In experiments on NaO (P-62m), the highest zone-centre phonon is 793 cm⁻¹ (powder, Raman spectroscopy). Calculations on orthorhombic sodium peroxide [Immm] with GGA-PBE (remark: without LO-TO splitting) yield a highest zone-center phonon frequency of 825 cm⁻¹.
Calculations on orthorhombic HfWO5 [Pmma] (P = 5 GPa) with GGA-PBEsol (remark: without LO-TO splitting) yield a highest zone-center phonon frequency of 992 cm⁻¹.
Experiment gives Te (P3121) a highest zone-centre phonon of 141.1 cm⁻¹ (hexagonal (trigonal) tellurium, Raman). Calculations on trigonal tellurium [P3_121] with r2SCAN+D3(BJ) (remark: without LO-TO splitting) yield a highest zone-center phonon frequency of 138 cm⁻¹.
With PET-OMat-S (machine-learned potential), we obtain for orthorhombic TaVMo2P4 [Pmm2] (remark: without LO-TO splitting) a highest zone-center phonon frequency of 413 cm⁻¹.
Calculations on hexagonal tungsten mononitride [P-6m2] with r²SCAN (remark: without LO-TO splitting) yield a highest zone-center phonon frequency of 484 cm⁻¹.
With GGA-PBEsol, we obtain for cubic BaBrI [F-43m] (P = 4 GPa) (remark: without LO-TO splitting) a highest zone-center phonon frequency of 121 cm⁻¹.
Calculations on PbSb2O6-type SrSb2O6 [P-31m] with GGA-PBEsol (remark: without LO-TO splitting) yield a highest zone-center phonon frequency of 648 cm⁻¹.
Calculations on tetragonal LaAgGa3 [I-4m2] with PBE+D3 (remark: without LO-TO splitting) yield a highest zone-center phonon frequency of 230 cm⁻¹.
In the lab, CO2 (alpha-CO2 (cubic), Pa-3) shows a highest zone-centre phonon of 2344 cm⁻¹ (film, 65 K, infrared transmission spectroscopy). With GGA-PBEsol, we obtain for α-cristobalite-like carbon dioxide (remark: without LO-TO splitting) a highest zone-center phonon frequency of 1244 cm⁻¹.
Calculations on K3As [Fm-3m] with PET-MAD-S 1.6 (machine-learned potential) (remark: without LO-TO splitting) yield a highest zone-center phonon frequency of 126 cm⁻¹.
Calculations on orthorhombic Sc2InN3 [Immm] (biaxially strained by +2.4% in the (001) plane, cell otherwise fixed) with GGA-PBEsol (remark: without LO-TO splitting) yield a highest zone-center phonon frequency of 521 cm⁻¹.
Calculations on CaCl2-type CaBr2 [Pnnm] (-0.5% uniaxial strain along [010]) with GGA-PBEsol (remark: without LO-TO splitting) yield a highest zone-center phonon frequency of 213 cm⁻¹.